First-principles data

crystal, symmetry, case, theory, remark, highest zone-center phonon frequency [cm⁻¹], observed
Ta5W, Cmmm, -, r²SCAN, without LO-TO splitting, 180, -
MoAu₂Ag, "P4/mmm, No. 123", -, MACE-MPA-0 (machine-learned potential), without LO-TO splitting, 171, -
Cs2YbCl4, I4/mmm, -0.75% biaxial strain in the (001) plane, r²SCAN, without LO-TO splitting, 259, -
Y₂In₃Ga₃N₈, "P3m1, No. 156", -, PET-OMat-S (machine-learned potential), without LO-TO splitting, 656, -
V3Pb, Pm-3n, on the lattice of V3Pt, PET-OMat-S (machine-learned potential), without LO-TO splitting, 300, -
delafossite CuInO₂, -, [0001]–[1-100] shear strain: +2.4%, r²SCAN, without LO-TO splitting, 671, "unstrained CuInO2 (3-layer polytype, R-3m): highest zone-centre phonon 678 cm⁻¹ (powder, Raman)"
Mo₃SSe₄Te, "Cm, No. 8", ε_biax = -3.6% in the (100) plane, r²SCAN+D3(BJ), without LO-TO splitting, 410, -
LaYPdZn, "F-43m, No. 216", -, PBEsol, without LO-TO splitting, 133, -